crystal  space group  system  functional  remark  result  measured
ZrVW4  F-43m  -  PET-OMAD-S (machine-learned potential)  -  longitudinal speed of sound in a polycrystal 4.880 km/s; transverse speed of sound in a polycrystal 2.448 km/s; elastic Debye temperature 316.8 K  -
ordered Hf<sub>0.25</sub>Zr<sub>0.5</sub>Ti<sub>0.25</sub>O<sub>2</sub>  No. 121  -  r²SCAN  without LO-TO splitting  highest zone-center phonon 751 cm-1  -
Pb<sub>3</sub>SnSeTe<sub>3</sub>  No. 123  (001) plane strained biaxially by +2%  PET-OMat-S (machine-learned potential)  -  energy relative to the unstrained cell 8.079 meV/atom; mean in-plane stress, positive in tension 1.842 GPa  -
zircon ScVO<sub>4</sub>  -  -  r²SCAN  -  elastic constant C33 316.5 GPa; elastic constant C44 32.88 GPa; Poisson's ratio (Hill average) 0.356; longitudinal speed of sound in a polycrystal 7.886 km/s; transverse speed of sound in a polycrystal 3.723 km/s; elastic Debye temperature 547.8 K  -
α-HgS  -  -  rev-vdW-DF2  -  volume 24.2 Å³/atom  volume = 23.55 Å³/atom (diffraction)
VSn<sub>3</sub>S<sub>5</sub>Se<sub>3</sub>  No. 6  -  rVV10  -  magnetic moment 0.05 μB/atom  -
Ni<sub>3</sub>Cu  No. 123  -  r²SCAN+SOC  -  magnetic moment 0.46 μB/atom  -
AgInGa  No. 46  -  AM05  doubtful: it includes the strain energy of another functional's geometry  formation energy -0.01 eV/atom  -
IrPt<sub>2</sub>  No. 12  -  GGA-PBEsol  -  volume 14.7 Å³/atom  -
Zn<sub>7</sub>SeTe<sub>6</sub>  No. 160  -  GGA-PBEsol  -  hole mass (harmonic mean over directions) 0.195 m_e; shear modulus (Hill average) 24.54 GPa; Young's modulus (Hill average) 63.57 GPa; elastic constant C11 89.75 GPa; elastic constant C12 35.31 GPa  -
LiCuInAlTe4  I-4  -  HSE  -  lattice constant a 6.220 Å; lattice constant c 12.46 Å; density 4.981 g/cm³; mean distance to the nearest neighbour 2.665 Å; mean distance from Te to its 4 nearest neighbours 2.696 Å  -
InCu<sub>2</sub>Sn<sub>4</sub>  No. 166  -  r²SCAN+SOC  -  volume 22.9 Å³/atom  -
Ba3GaO5  I4/mcm  -  r²SCAN  -  density of states within about 0.4 eV of the Fermi level 1.038 states/eV per atom; highest zone-centre vibration of the computed cell 640.4 cm⁻¹  -
CdB<sub>2</sub>TiO<sub>6</sub>  No. 148  -  GGA-PBEsol  without LO-TO splitting  highest zone-center phonon 1200 cm-1  -
CaMgBiH  P4/nmm  -  LDA  without LO-TO splitting  highest zone-center phonon 776 cm-1  -
Be2SnGeP2As2  C2  -  LDA  -  formation energy -0.20 eV/atom  -